{"formula": "LiMg₃Pt₂Ga₂", "sg": "P3m1", "xc": "r2SCAN", "average volume per atom [Å3/atom]": 17}
{"formula": "high-pressure monoclinic niobium trisulfide", "case": "(101̄) surface plane", "xc": "r2SCAN+rVV10", "E_surf [J m⁻²]": 0.2}
{"formula": "zinc uranate", "sg": "P2₁/c", "xc": "r2SCAN", "average volume per atom [Å3/atom]": 13}
{"formula": "Li₉Ta₁₁N₁₆", "sg": "R3̄m", "xc": "r2SCAN", "heat of formation [eV/atom]": -1.2}
{"formula": "Fe₈Ga", "sg": "C2/m", "case": "(010) surface plane", "xc": "RPBE", "RPBE adsorption energy of N [eV]": -0.97}
{"formula": "LaBi₇Se₁₂", "sg": "P2₁/m", "xc": "r2SCAN+rVV10", "compression modulus [GPa]": 36}
{"formula": "Mo₇Si₁₆PO₄₇N", "sg": "P1", "xc": "r2SCAN+U", "calculated density [g/cc]": 3.77, "energy above the convex hull of competing phases [meV/atom]": 129}
{"formula": "barium hexaboride", "sg": "Pm3̄m", "xc": "r2SCAN+rVV10", "compression modulus [GPa]": 152}
{"formula": "Be₂Sn₃Se₃S₃Cl₄", "sg": "P1̄", "xc": "r2SCAN", "average volume per atom [Å3/atom]": 30}
{"formula": "ordered ZrGe₀.₇₅Si₁.₂₅", "sg": "Amm2", "xc": "r2SCAN", "average volume per atom [Å3/atom]": 17}
{"formula": "LiNbSiO5", "sg": "P21/c", "xc": "r2SCAN", "heat of formation [eV/atom]": -2.9}
{"formula": "MnP-type PdGe", "sg": "Pnma", "xc": "r2SCAN", "average volume per atom [Å3/atom]": 16, "measured": "volume = 15.75 Å³/atom (diffraction)"}